Simulation summary

compound  space group  experiment  method  volume per atom [Å³ per atom]
ScNiB2  Pnma  -  DFT (r2SCAN)  10
Co4ZrSc2Ge4  Immm  -  DFT (r2SCAN)  15
TiTa3Mn4  P4/mmm  -  DFT (r2SCAN)  14
Mo4Nb4Ta3  C2/m  -  DFT (r2SCAN)  17
half-Heusler zirconium nickel tin  F-43m  volume 18.91 Å³/atom (diffraction)  DFT (r2SCAN)  19
Ga2Au4MgBa  R-3m  -  DFT (r2SCAN)  21
NiCaRb2Cl6  R-3m  -  r²SCAN+U+rVV10  27
C14H16AuS6  P-1  volume 11.90 Å³/atom (293 K, diffraction)  r²SCAN+rVV10  11
Sn5In6Mg  Cmmm  -  DFT (r2SCAN)  26
C10H6AgNO2  C2/c  -  r²SCAN+rVV10  10
NbRuSr2O6  P4/mmm  -  DFT (r2SCAN)  13
AlCoTa  Cmcm  -  DFT (r2SCAN)  14
ordered BaMg0.5Zn1.5Si2  P-4m2  -  DFT (r2SCAN)  21
RuTl2Cl6  I4/mmm  -  r²SCAN+rVV10  25
Pt2FeV  P4/mmm  -  DFT (r2SCAN)  14
C16H14N4S2  Pc  -  r²SCAN+rVV10  10
FeCsBr4  Pnma  volume 36.72 Å³/atom (299 K, diffraction)  r²SCAN+U+rVV10  37
AlNbTi  P6_3/mmc  -  DFT (r2SCAN)  17
C4H4N2O10V4Zn  Cmcm  volume 11.54 Å³/atom (223 K, diffraction)  r²SCAN+rVV10  11
NpErSrO6  P-31c  -  DFT (r2SCAN)  16
Mn2CaSb2  P-3m1  -  r²SCAN+rVV10  26
BiSb2Te3  P-3m1  -  r²SCAN+rVV10  33
Cu4YCa2Ge4  Immm  -  DFT (r2SCAN)  18
Cs2As2O5  P1  -  DFT (r2SCAN)  21